crystal, space group, case, functional, remark, result, experiment
BiLiSe₃, #167, -, PBEsol, doubtful, unit-cell edge length c 14.03 Å, -
CuO, #131, -0.75% equibiaxial strain in (001), LDA, -, atomic volume 10.2 Å^3/atom, unstrained CuO (C2/c): volume 10.13 Å³/atom (diffraction)
Pb4S2SeTe, P2/m, -, PET-MAD-S 1.6 (machine-learned potential), -, modulus of rigidity (Hill average) 23.50 GPa; Young's modulus E in the Hill approximation 60.71 GPa; Poisson's ratio (Hill) 0.291; longitudinal wave velocity of the polycrystalline aggregate 3.212 km/s; polycrystalline transverse sound velocity 1.743 km/s; elastic Debye temperature θD 187.4 K, -
NiFe₂Cr₃C, #227, -, PBE, -, largest local magnetic moment (spin contribution) 1.960 μ_B, -